Calculated properties

copper gallium selenide CuGaSe2 (space group I-42d)
functional: DFT-r2SCAN
remark: a coarse k-mesh leaves it low
ε∞: 8.8
measured: electronic permittivity 7.3 (chalcopyrite, from refractive index squared)

CuInSe2 (space group I-42d)
functional: DFT-HSE06
remark: a coarse k-mesh leaves it low
ε∞: 7.2
measured: electronic permittivity 8.1 (chalcopyrite, 300 K)

AgGaS2 (space group I-42d)
functional: DFT-r2SCAN
remark: a coarse k-mesh leaves it low
ε∞: 6.1
measured: electronic permittivity 5.7 (optical reflectivity)

copper aluminum selenide CuAlSe2 (space group I-42d)
functional: DFT-r2SCAN
remark: a coarse k-mesh leaves it low
ε∞: 6.8
measured: electronic permittivity 6.3 (chalcopyrite, from refractive index squared)

SiC (space group P63mc (4H))
functional: DFT-r2SCAN
remark: a coarse k-mesh leaves it low
ε∞: 6.6

lanthanum scandium oxide LaScO3 (space group Pnma)
functional: DFT-r2SCAN
remark: a coarse k-mesh leaves it low
ε∞: 4.6

gallium nitride GaN (space group P6_3mc)
functional: DFT-r2SCAN
remark: a coarse k-mesh leaves it low
ε∞: 5.4
measured: GaN (wurtzite, P63mc): electronic permittivity 5.35 (high-frequency)

silver aluminum selenide AgAlSe2 (space group I-42d)
functional: DFT-r2SCAN
remark: a coarse k-mesh leaves it low
ε∞: 6.0